formula	space group	case	functional	remark	result	measured
Cd2Hg2SSe3	P3m1	-	MACE-MPA-0 (machine-learned potential)	-	lowest optical phonon at the zone centre (negative if imaginary) 20.99 cm⁻¹	-
SrZnInCdGa	C2	-	OFR2	-	density of states within about 0.4 eV of the Fermi level 0.409 states/eV per atom; energy of mixing from SrZnInGa2 and SrZnInCd2 in the Imm2 structure 34.38 meV/atom	-
CaSrGaSi	Amm2	-	PET-MAD-S 1.6 (machine-learned potential)	-	bulk modulus 41 GPa	-
Ti₆MoWCo₄	I4/mmm	-	HSE	-	theoretical band gap 0.0 eV	-
Ba₂GdSbO₆	Fm3̄m	-	r²SCAN	without LO-TO splitting	highest zone-center phonon frequency 761 cm-1	-
ε-Cu₃Sn	Pmmn	[010], [100] shear strain component = +4.5%	HSE	-	theoretical band gap 0.0 eV	unstrained Cu3Sn (Cmcm): band gap = 0 eV (metallic, no gap)
Ni₃PdO₄	Fmmm	-	SCAN+rVV10	-	density of states within about 0.4 eV of the Fermi level 0.330 states/eV per atom	-
silver indium sulfide	P3m1	constrained to the AgInSe₂ lattice	OFR2	-	mean Fermi velocity 2.581 10⁵ m/s	-